Computed values

monoclinic MgHg$_2$Se$_3$ [Cc] was studied in HSE06, where its calculated direct band gap equals 1.052 eV and its reciprocal of the direction-averaged inverse hole effective mass equals 0.241 m_e.

monoclinic TlTaO$_4$ [P2/c] was studied in r2SCAN+rVV10, where its calculated direct band gap equals 2.892 eV.

Within PBE0-1/3, tetragonal copper aluminum disulfide (CuAlS$_2$) [P4$_2$/m] (on the lattice of CuAlSe2) is found to have a calculated direct band gap of 5.925 eV. Experiment gives unstrained CuAlS2 (I-42d) a band gap of 3.4 eV.

Within LDA, Nb2Rh2InSb [I-42d] is found to have a calculated direct band gap of 0.241 eV.

Within HSE06, orthorhombic MgCd$_3$Se$_2$Te$_2$ [Cmm2] is found to have a calculated direct band gap of 1.738 eV and a median optical excitation energy of 5.566 eV.

Within HSE06, monoclinic Cd$_3$BeS$_2$Te$_2$ [Pm] (-0.75% biaxial strain in the (001) plane) is found to have a calculated direct band gap of 1.257 eV, a reciprocal of the direction-averaged inverse hole effective mass of 0.315 m_e, an E$_{strain}$ of 1.079 meV atom⁻¹ and an average in-plane stress (tensile positive) of -0.723 GPa.

Within HSE06@PBE, trigonal ordered Mg$_{0.5}$Zn$_{0.5}$Se [P3m1] (+4.5% uniaxial strain along [0001]) is found to have a calculated direct band gap of 2.428 eV.

Within RS-DDH, ZrGe4SiN8 [I-4] is found to have a calculated direct band gap of 3.297 eV.

Within GW (G0W0 from PBEsol), GeCl2F3I [Cmce] is found to have a calculated direct band gap of 4.735 eV.

antifluorite Li2S [Fm-3m] was studied in r²SCAN, where its calculated direct band gap equals 4.871 eV.

Within HSE06+D3, orthorhombic carbon disulfide (CS$_2$) [Cmce] (-2.4% biaxial strain in the (001) plane) is found to have a calculated direct band gap of 4.298 eV and a median optical excitation energy of 5.290 eV.

trigonal MgZn$_2$O$_3$ [P3m1] (+1.2% uniaxial strain along [11-20]) was studied in evGW0@r2SCAN, where its calculated direct band gap equals 3.425 eV. When MgZn2O3 (alloy, P63mc) is measured, the band gap is 3.99 eV (film, optical transmission).

cubic potassium thioarsenate (K$_3$AsS$_4$) [I$\bar{4}$3m] was studied in MN12-SX, where its calculated direct band gap equals 3.330 eV and its reciprocal of the direction-averaged inverse hole effective mass equals 1.535 m_e.

Within HSE12, alpha-lead dioxide is found to have a calculated direct band gap of 0.458 eV.

ScPb2TaO6 [P4/mbm] (-3% uniaxial strain along [100], other dimensions held) was studied in r²SCAN, where its calculated direct band gap equals 2.140 eV.

Within DD-PBE0, tetragonal lutetium arsenate (LuAsO$_4$) [I4$_1$/amd] is found to have a calculated direct band gap of 6.886 eV and a median optical excitation energy of 13.19 eV.